PBE run on cubic LiSrTiH6 [F-43m, No. 216] finished: lattice constant a = 7.671 angstrom, density = 2.184 g/cm³, average nearest-neighbor distance ⟨dNN⟩ = 1.970 angstrom
PBE run on monoclinic InGa2AlO6 [Cm, No. 8] finished: lattice constant a = 12.71 angstrom, cell parameter along the b axis = 3.147 angstrom, length of lattice vector c = 5.939 angstrom, density = 5.399 g/cm³, average nearest-neighbor distance ⟨dNN⟩ = 1.875 angstrom, lattice parameter β (conventional cell) = 102.4 degrees
PBEsol run on trigonal CaCd2P2 [P-3m1, No. 164], +1.6% uniaxial strain along [11-20] finished: lattice constant a = 4.255 angstrom, length of lattice vector c = 6.903 angstrom, density = 4.964 g/cm³, average nearest-neighbor distance ⟨dNN⟩ = 2.671 angstrom, smallest first-neighbour distance of cadmium = 2.602 angstrom, maximum first-shell Cd–neighbour separation r_max = 3.131 angstrom [observed: unstrained CaCd2P2 (CaAl2Si2 type, P-3m1): density 4.87 g/cm³ (X-ray density, X-ray diffraction); unstrained CaCd2P2 (P-3m1): a = 4.277, c = 7.031 Å (diffraction)]
PBE+U run on tetragonal Cd2CoGe2O7 [P-42_1m, No. 113] finished: lattice constant a = 8.197 angstrom, length of lattice vector c = 5.169 angstrom
PBEsol run on Co2PtNi [C2/m] finished: lattice constant a = 8.435 angstrom, cell parameter along the b axis = 2.593 angstrom, length of lattice vector c = 4.367 angstrom, density = 13.15 g/cm³, average nearest-neighbor distance ⟨dNN⟩ = 2.483 angstrom, lattice parameter β (conventional cell) = 100.6 degrees
LDA run on tetragonal ScBiAl2O6 [I-42m, No. 121] finished: lattice constant a = 5.141 angstrom, length of lattice vector c = 7.397 angstrom, density = 6.862 g/cm³, average nearest-neighbor distance ⟨dNN⟩ = 1.951 angstrom, smallest first-neighbour distance of oxygen = 1.849 angstrom, maximum first-shell O–neighbour separation r_max = 1.888 angstrom
PBE run on rhombohedral Ru4Mn [R-3m, No. 166], at 4.5 GPa finished: lattice constant a = 2.662 angstrom, length of lattice vector c = 32.24 angstrom, density = 11.57 g/cm³, average nearest-neighbor distance ⟨dNN⟩ = 2.603 angstrom, ⟨d⟩ from the Ru site to its 12 NNs = 2.661 angstrom
PBE run on orthorhombic Ti3W3Zn4 [Amm2, No. 38] finished: lattice constant a = 3.265 angstrom, cell parameter along the b axis = 9.623 angstrom, length of lattice vector c = 9.833 angstrom, density = 10.28 g/cm³, average nearest-neighbor distance ⟨dNN⟩ = 2.495 angstrom